Simulation summary

* kesterite copper zinc tin selenide (#82), (001) in-plane biaxial strain of +2%: r2SCAN+D3(BJ)-ATM (remark: doubtful: so small a gap may close between the k-points) calculated band gap 0.02 eV [expt.: unstrained Cu2ZnSnSe4 (kesterite, I-4): band gap 1.05 eV (direct, at zone centre, diffuse reflectance and transmission)]
* LaRhGe3 (I4mm): r2SCAN+rVV10+SOC calculated band gap 0.00 eV [expt.: band gap 0 eV (a metal, no gap)]
* ordered CsGeBr₀.₅Cl₂.₅ (#8): PBEsol calculated band gap 2.53 eV
* SrTe₄Y₂ (#10): HSE06 calculated band gap 1.37 eV
* LaBiO4 (C2/c): M06-SX calculated band gap 3.18 eV
* L12 Ir₃Ta (#221), at 8 gigapascals: HSE06 calculated band gap 0.00 eV
* C₃HfW₂ (#164): BEEF-vdW calculated band gap 0.00 eV
* ordered Sc₀.₇₅In₀.₂₅N (#139), uniaxial [001] strain of +2%: mBJ calculated band gap 1.38 eV
* 2H-tungsten(IV) selenide, shear strain of +4.5% between the [11-20] and [0001] directions: r2SCAN+D3(BJ) calculated band gap 1.11 eV [expt.: unstrained WSe2 (P63/mmc): band gap 1.2 eV (indirect)]
* NbNiTi₂ (#65): HSE06 calculated band gap 0.00 eV
* RuSn (#194): HSE06 calculated band gap 0.00 eV
* B₂Ta₃ (#127): LDA calculated band gap 0.00 eV
* alpha-Ti (P63/mmc), -1.2% biaxial strain in the (10-10) plane: TM calculated band gap 0.00 eV [expt.: unstrained Ti (P63/mmc): band gap 0 eV (a metal, no gap)]
* Cu₃In (#139), fixed Cu₃Al cell: PBEsol calculated band gap 0.00 eV
* NbCo2 (Immm): PBEsol calculated band gap 0.00 eV [expt.: NbCo2 (MgCu2 type, Fd-3m): band gap 0 eV (a metal, no gap)]
* Ni₇Rh (#225): LDA calculated band gap 0.00 eV